First-principles data

compound  symmetry  system  functional  remark  result  expt.
MgPb7SSe7  P3m1, No. 156  -  HSE06  doubtful: the cells may differ in a second way, such as a distortion that only some of them made, so their differences needn't come from the stated change  theoretical band gap 1.76 eV  -
YSbV2O8  P2, No. 3  -  PBEsol  -  mean atomic volume 14.5 Å³ per atom  -
Al3GaP2As2  Amm2, No. 38  +0.8% strain applied along the [100] axis  PET-OMAD-S (machine-learned potential)  -  mean atomic volume 21.7 Å³ per atom  -
Ti2GaB6  R-3m  -  PBEsol  without LO-TO splitting  highest-frequency Γ mode without LO–TO splitting 940 1/cm  -
CsRbNa2Se2  P4mm, No. 99  -  r2SCAN  -  directionally averaged hole effective mass (harmonic mean) 1.186 m_0  -
lanthanum orthoniobate  I4_1/amd, No. 141  -  PBEsol  -  Tr(κL)/3 at room temperature 5.425 W m⁻¹ K⁻¹; phonon thermal conductivity perpendicular to the c-axis at room temperature 4.875 W m⁻¹ K⁻¹; c-axis phonon thermal conductivity κph at room temperature 6.524 W m⁻¹ K⁻¹; average lattice thermal conductivity of the isotopically pure crystal at room temperature 5.427 W m⁻¹ K⁻¹  -
ZnGa2GeN4  I-42m  +3% biaxial strain in the (001) plane  HSE06  -  theoretical Eg (direct) 2.686 eV  unstrained ZnGa2GeN4 (alloy, P63mc): band gap = 3.02 eV
In3Al2P3As2  R3m  -  r2SCAN-L  -  mean atomic volume 24.6 Å³ per atom  -
K2PbSnBi2  P3m1, No. 156  -  PBEsol  -  formation energy per atom -0.25 eV atom⁻¹  -
Y2Hf2GeSi  P4mm  -  AM05  -  average DOS within approximately ±0.2 eV of the Fermi level 0.811 states/eV per atom  -
Ba2ScO3Cl  P4/nmm, No. 129  -  r2SCAN+D3(BJ)-ATM  -  static dielectric constant 15.7  -
CaP  P-6m2  -  PBEsol  without LO-TO splitting  highest-frequency Γ mode without LO–TO splitting 314 1/cm  -
Ga2PSb  P3m1, No. 156  +1% strain applied along the [1-100] axis  r2SCAN  -  strain averaged over the two transverse directions -0.207 %  -
MoRh  P-6m2  -  PBEsol  -  minimum optical phonon frequency ω_min at the Γ point (imaginary modes negative) 158.9 1/cm; phonon-induced electrical resistivity parallel to the basal plane at room temperature 11.33 μΩ cm; c-axis electron-phonon resistivity at room temperature 15.14 μΩ cm; electron-phonon mass enhancement parameter λ 0.559; mean free path of electrons at room temperature 5.401 nm  -
K3VSe4  I-43m, No. 217  -  rVV10  -  formation energy per atom -1.05 eV atom⁻¹  -
Ti4GeC2S  P-6m2, No. 187  -  PET-OMat-S (machine-learned potential)  -  G_VRH 112.5 GPa; Hill-averaged Young's modulus 273.9 GPa; single-crystal elastic constant C11 297.7 GPa; single-crystal elastic constant C12 92.09 GPa; single-crystal elastic constant C13 94.22 GPa; single-crystal elastic constant C33 299.2 GPa  -
LuInN2  I41/amd  -  PBEsol  -  G_VRH 108.9 GPa; Hill-averaged Young's modulus 271.7 GPa; single-crystal elastic constant C11 302.0 GPa; single-crystal elastic constant C12 95.97 GPa; single-crystal elastic constant C13 126.2 GPa  -
IrPdSi  F-43m, No. 216  -  r2SCAN+rVV10  -  average DOS within approximately ±0.2 eV of the Fermi level 0.336 states/eV per atom; average vF 8.927 10⁵ m/s  -
YInSe3  P3m1  -  PBE0  -  theoretical Eg (direct) 2.148 eV  -
Mn2FeSn  F-43m, No. 216  -  SCAN  -  average DOS within approximately ±0.2 eV of the Fermi level 1.234 states/eV per atom; average vF 2.299 10⁵ m/s; spin polarisation near the Fermi level -66.61 %; largest on-site spin moment 3.565 μB  -
In2AlBN4  I-4, No. 82  uniaxial strain ∥ [110]: +2%, transverse dimensions constant  PBEsol+D3(BJ)  -  theoretical Eg (direct) 1.561 eV  -
BeCd2Zn5Se8  R3m, No. 160  -  HSE06  -  theoretical band gap 1.93 eV  -
SrGe2Bi  P4/mmm, No. 123  -  HSE06  doubtful  average vF 6.245 10⁵ m/s  -
HgSnN2  I-42d  -  PBEsol+SOC  without LO-TO splitting  highest-frequency Γ mode without LO–TO splitting 651 1/cm  -